Calculated properties

Q: What does DFT (PBE) give for PbRa₃ (P6₃/mmc)?
A: The computed energy gap is 0.00 eV.

Task: estimate the DFT (PBE) result for Ti2Re (P-3m1).
Answer: computed energy gap 0.00 eV

Task: estimate the HSE06 hybrid DFT result for Ga₂GeMgN₄ (I4̄2m).
Answer: computed energy gap 3.45 eV

Task: estimate the HSE06 hybrid DFT result for BiKNa₂ (Fm3̄m).
Answer: computed energy gap 0.54 eV

Task: estimate the r2SCAN+rVV10 result for BrI₄KSn₂ (I4/mcm).
Answer: computed energy gap 2.01 eV

Task: estimate the HSE06 hybrid DFT result for Na2ZrCl6 (P21/c).
Answer: computed energy gap 4.89 eV

Q: What does r2SCAN+rVV10 give for BrPdSe (P4₂/mmc)?
A: The computed energy gap is 0.00 eV.

Task: estimate the HSE06 hybrid DFT result for AsLaTe (Pnma).
Answer: computed energy gap 0.43 eV

Task: estimate the G0W0 with spin-orbit coupling result for tantalum oxide phosphate (Ama2).
Answer: computed energy gap 5.92 eV

Q: What does HSE06 hybrid DFT give for strontia (P6₃/mmc)?
A: The computed energy gap is 4.02 eV.
When SrO (rocksalt, Fm-3m) is measured, the band gap is 6.1 eV (powder, O K-edge XES and XAS).

Q: What does r2SCAN meta-GGA give for lithium tungsten oxide (Pnma)?
A: The computed energy gap is 5.38 eV.
Experiment gives Li2WO4 (R-3) an optical gap of 4.1 eV (direct allowed Tauc fit, UV-Vis Kubelka-Munk Tauc plot).

Q: What does GW (G0W0 from r2SCAN) give for AsH₂Rb (Pc) (start: r²SCAN)?
A: The computed energy gap is 3.77 eV.

Q: What does GW (G0W0 from r2SCAN) give for O₄Ra₂Ti (P2₁/c) (start: r²SCAN)?
A: The computed energy gap is 5.82 eV.

Q: What does HSE06 hybrid DFT give for NaCl-type lutetium monobismuthide?
A: The computed energy gap is 0.00 eV.
When it is measured, the band gap is 0 eV (metallic, no gap).

Q: What does r2SCAN+rVV10 give for PbTe₂Zn (P3m1)?
A: The computed energy gap is 1.16 eV.

Q: What does HSE06 hybrid DFT give for BaBrI₃ (Cm)?
A: The computed energy gap is 2.62 eV.